DFT results

We ran DFT-PBEsol on Pb substituting for Mo in La2MoO6 (I41/acd) (1 in 4) and found that its length of lattice vector a is 5.719 Å, its c-axis lattice parameter is 32.31 Å, its doped-site bond distance d_avg, averaged over the 4 nearest neighbours is 2.087 Å and its lattice volume change on a per-atom basis is 0.626 %.
We ran DFT (r2SCAN) on a two-dimensional (2D) nanosheet of MnCrSe4 and found that its length of lattice vector a is 3.486 Å, its b-axis length is 6.022 Å and its vertical distance between the top and bottom atoms is 2.948 Å.
We ran DFT-PBEsol on triclinic SnInSe3 (P-1, No. 2) and found that its length of lattice vector a is 6.037 Å, its b-axis length is 6.934 Å, its c-axis lattice parameter is 7.602 Å, its mass per unit volume is 5.695 g cm⁻³, its mean distance to the closest neighbouring atom is 2.690 Å and its shortest nearest-neighbor distance is 2.681 Å.
When monoclinic InCu3Au (C2/c, No. 15) is calculated with DFT (r2SCAN), the length of lattice vector a is 6.924 Å, the b-axis length is 12.75 Å and the c-axis lattice parameter is 4.122 Å.
When monoclinic TiCsTe2 (C2/c, No. 15) is calculated with hybrid DFT (HSE06), the length of lattice vector a is 8.423 Å, the b-axis length is 13.84 Å, the c-axis lattice parameter is 6.425 Å, the mass per unit volume is 4.180 g cm⁻³, the mean distance to the closest neighbouring atom is 3.001 Å and the conventional-cell β is 112.3 °.
When tetragonal Al4InZn3Sr2 (P-4m2, No. 115) is calculated with DFT (r2SCAN), the length of lattice vector a is 4.382 Å and the c-axis lattice parameter is 11.25 Å.
We ran DFT (r2SCAN) on Ta replacing Ti (Ta_Ti) in B11 AgTi (1 of 16 replaced) and found that its length of lattice vector a is 2.906 Å, its c-axis lattice parameter is 8.128 Å, its doped-site bond distance d_avg, averaged over the 12 nearest neighbours is 2.885 Å and its lattice volume change on a per-atom basis is 0.117 %.
When orthorhombic SnPd7Sb2 (Fmmm, No. 69) is calculated with DFT (r2SCAN), the length of lattice vector a is 5.689 Å, the b-axis length is 5.691 Å and the c-axis lattice parameter is 22.16 Å.
When rhombohedral Nb2CSe2 (R-3m, No. 166) is calculated with r²SCAN+D3(BJ), the length of lattice vector a is 3.320 Å, the c-axis lattice parameter is 27.23 Å, the mass per unit volume is 6.819 g cm⁻³, the mean distance to the closest neighbouring atom is 2.391 Å and the avg. interlayer spacing is 9.075 Å.
When AuGa5Te8 (P-42m) is calculated with DFT (r2SCAN), the length of lattice vector a is 5.957 Å and the c-axis lattice parameter is 12.29 Å.
When Si replacing Al (Si_Al) (site 2 of 2) in monoclinic Al2Ga3P2As3 (Cm, No. 8) (1 of 6 replaced) is calculated with DFT (r2SCAN), the length of lattice vector a is 13.07 Å, the b-axis length is 3.963 Å, the c-axis lattice parameter is 9.615 Å, the doped-site bond distance d_avg, averaged over the 4 nearest neighbours is 2.363 Å and the lattice volume change on a per-atom basis is -0.530 %.
We ran DFT-PBEsol on monoclinic Cd5MgSeTe5 (Pm, No. 6) and found that its length of lattice vector a is 7.842 Å, its b-axis length is 4.544 Å and its c-axis lattice parameter is 11.08 Å.
We ran DFT (r2SCAN) on Ge substituting for Ni in CuAl2-type Ta2Ni (I4/mcm) (25% Ge) and found that its length of lattice vector a is 6.207 Å, its c-axis lattice parameter is 4.916 Å, its doped-site bond distance d_avg, averaged over the 10 nearest neighbours is 2.641 Å and its lattice volume change on a per-atom basis is 2.150 %.
We ran DFT (r2SCAN) on CdZn3S3Se (P3m1) and found that its length of lattice vector a is 3.917 Å and its c-axis lattice parameter is 13.06 Å.
We ran DFT (r2SCAN) on rhombohedral Zr3N2 (R3m, No. 160) and found that its length of lattice vector a is 3.242 Å, its c-axis lattice parameter is 24.05 Å, its mass per unit volume is 6.867 g cm⁻³, its mean distance to the closest neighbouring atom is 2.267 Å and its shortest nearest-neighbor distance is 2.248 Å.
When WRuCu2 (P4/mmm) is calculated with DFT (r2SCAN), the length of lattice vector a is 3.621 Å, the c-axis lattice parameter is 4.025 Å, the mass per unit volume is 12.97 g cm⁻³, the mean distance to the closest neighbouring atom is 2.560 Å and the mean nearest-neighbour (NN) distance of copper for a coordination number of 12 is 2.658 Å.
When Cd3HgZn2Te6 (P1) is calculated with hybrid DFT (HSE06), the length of lattice vector a is 4.539 Å, the b-axis length is 9.085 Å and the c-axis lattice parameter is 10.15 Å.
When tetragonal Al2AgZr2 (P4/mbm, No. 127) is calculated with DFT (r2SCAN), the length of lattice vector a is 6.658 Å and the c-axis lattice parameter is 4.308 Å.
We ran DFT (r2SCAN) on a two-dimensional (2D) nanosheet of MoTaSe4 and found that its length of lattice vector a is 3.406 Å, its b-axis length is 5.905 Å and its vertical distance between the top and bottom atoms is 3.322 Å.
We ran DFT-PBEsol on fct PtCo and found that its length of lattice vector a is 2.658 Å and its c-axis lattice parameter is 3.666 Å. In the lab, it shows a = 2.691, c = 3.684 Å (diffraction).
When TaNi6Zn (P-6m2) is calculated with DFT (r2SCAN), the length of lattice vector a is 5.100 Å and the c-axis lattice parameter is 4.089 Å.
We ran DFT (r2SCAN) on orthorhombic Ni6VNb (Pmm2, No. 25) and found that its length of lattice vector a is 4.142 Å, its b-axis length is 5.012 Å, its c-axis lattice parameter is 4.427 Å, its mass per unit volume is 8.963 g cm⁻³, its mean distance to the closest neighbouring atom is 2.459 Å and its mean nearest-neighbour (NN) distance of niobium for a coordination number of 12 is 2.558 Å.
We ran DFT (r2SCAN) on orthorhombic Au3Pd13 (Amm2, No. 38) and found that its length of lattice vector a is 7.868 Å, its b-axis length is 7.915 Å and its c-axis lattice parameter is 7.922 Å.
We ran DFT (r2SCAN) on Zn replacing Mg (Zn_Mg) in tetragonal Al3Pt4MgCa2 (P-4m2, No. 115) (1 of 4 replaced) and found that its length of lattice vector a is 4.165 Å, its c-axis lattice parameter is 10.80 Å, its doped-site bond distance d_avg, averaged over the 8 nearest neighbours is 2.735 Å and its lattice volume change on a per-atom basis is -0.652 %.
We ran r²SCAN+D3(BJ) on trigonal Sn4ZrS7Se3 (P3m1, No. 156) and found that its length of lattice vector a is 3.706 Å and its c-axis lattice parameter is 30.06 Å.
We ran DFT (r2SCAN) on LaTa6Sn6 (P6/mmm) and found that its length of lattice vector a is 5.790 Å and its c-axis lattice parameter is 9.617 Å.
We ran DFT (r2SCAN) on Cl replacing S (Cl_S) in rhombohedral BiRhS2 (R-3m, No. 166) (1 of 14 replaced) and found that its length of lattice vector a is 3.541 Å, its c-axis lattice parameter is 24.36 Å, its doped-site bond distance d_avg, averaged over the 3 nearest neighbours is 2.493 Å and its lattice volume change on a per-atom basis is 0.856 %.
We ran DFT (r2SCAN) on tetragonal Al3Rh (P42/mnm, No. 136) and found that its length of lattice vector a is 6.515 Å and its c-axis lattice parameter is 6.368 Å.
When cubic GaFeCrV (F-43m, No. 216) is calculated with DFT (r2SCAN) (remark: doubtful), the length of lattice vector a is 5.834 Å.
When orthorhombic ReMoW2S8 (Imm2, No. 44) is calculated with r²SCAN+rVV10, the length of lattice vector a is 3.162 Å, the b-axis length is 24.88 Å and the c-axis lattice parameter is 5.504 Å.
We ran DFT (r2SCAN) on Pb replacing In (Pb_In) (site 2 of 3) in orthorhombic GaInN2 (Amm2, No. 38) (1 of 8 replaced) and found that its length of lattice vector a is 3.356 Å, its b-axis length is 13.54 Å, its c-axis lattice parameter is 9.529 Å, its doped-site bond distance d_avg, averaged over the 4 nearest neighbours is 2.225 Å and its lattice volume change on a per-atom basis is 1.440 %.
When Sr substituting for K (12-fold site) in K3Zn2F7 (I4/mmm) (1 in 6) is calculated with DFT (r2SCAN), the length of lattice vector a is 4.112 Å, the c-axis lattice parameter is 21.25 Å, the doped-site bond distance d_avg, averaged over the 12 nearest neighbours is 2.798 Å and the lattice volume change on a per-atom basis is 3.626 %.